DFT results

Compound	Symmetry	Case	Functional	Result	measured
Li5SiN3	#12	-	PBE	mass per unit volume 2.14 g/cm3; energy of cohesion 3.93 eV per atom	Li5SiN3 (cubic, Ia-3): density = 2.23 g/cm³
WNa5O4N	#36	-	r2SCAN+rVV10	atomic volume 13.4 Å³ per atom	-
Mn2ScRuO6	R3	-	r2SCAN+U	mass per unit volume 5.24 g/cm3; energy relative to competing phases 71 meV/atom	-
PtKrF6	#2	-	r2SCAN	magnetic moment 0.00 μB per atom	-
AuMgLi2	#216	-	r2SCAN	ΔH_f -0.43 eV per atom	-
MnCoAc2O6	#12	transition: Curie	r2SCAN+U fit to orders	Curie–Weiss temperature Θ_CW from exchange parameters fitted to magnetic orderings 495 K; spin-wave bandwidth from exchange constants fitted to magnetic orderings 172 meV; magnon stiffness by total-energy mapping analysis 222 meV Å²	-
RhCoTiSi	#216	-	r2SCAN+rVV10	magnetic moment 0.50 μB per atom	-
MnNiMg4Li2O8	#12	-	r2SCAN+rVV10	mass per unit volume 4.23 g/cm3; energy relative to competing phases 107 meV/atom; energy of cohesion 5.03 eV per atom	-
TlInS2-III	P63/mmc	-	HSEsol	atomic volume 23.2 Å³ per atom	volume = 23.43 Å³/atom (diffraction)
Be4MnSc	#65	-	r2SCAN	maximum on-site magnetic moment 3.34 μB; magnetization 0.00 T; absolute DOS spin polarization at E_F 0.0 %; energy advantage of parallel spin alignment over the best alternative arrangement -84 meV per magnetic atom	-
CaMgNi4	F-43m	-	PBE	calculated E_g 0.00 eV	-
Na2WO4	Fddd	-	PBE	calculated E_g 4.29 eV	-
AuTi3N	#221	-	r2SCAN	ΔH_f -1.14 eV per atom	-
SrAuIn3	I4mm	-	r2SCAN	calculated E_g 0.00 eV	-
NaUOsO6	P-31c	-	r2SCAN	atomic volume 12.4 Å³ per atom	-
Ga2BaTe4	#125	-	r2SCAN+rVV10	calculated E_g 0.78 eV	-
Ga3SeS2	#12	-	r2SCAN	ΔH_f -0.63 eV per atom	-
AlPrSi	#109	no spin	PBE	bulk modulus B 83 GPa	-
PtMgO3	#148	gap: HSE06	the Bethe-Salpeter equation (on r2SCAN's bands)	lowest singlet exciton binding energy from the Bethe–Salpeter equation 1.172 eV; first bright exciton energy above S_1 147 meV; total oscillator strength f_tot of the first bright exciton 0.12 per nm³; polarization-maximized oscillator strength of the lowest bright excitonic transition 0.2 per nm³; singlet–triplet energy gap ΔE_ST 369.4 meV	-
GaRu2Pa	#194	-	r2SCAN	ΔH_f -0.50 eV per atom	-
ScLiSe2	#166	-	DD-r2SCANH with spin-orbit coupling	energy by which the lowest direct gap exceeds the band gap with the DD-r2SCANH functional 0.90 eV	-
MoNaCl6	#2	-	r2SCAN+U+rVV10	atomic volume 24.6 Å³ per atom	-
Ni2La3B2N3	#139	-	r2SCAN	shear modulus of elasticity 72 GPa; elastic modulus (E) 186 GPa	-
SrSiS3	#14	-	r2SCAN+rVV10	magnetic moment 0.00 μB per atom	-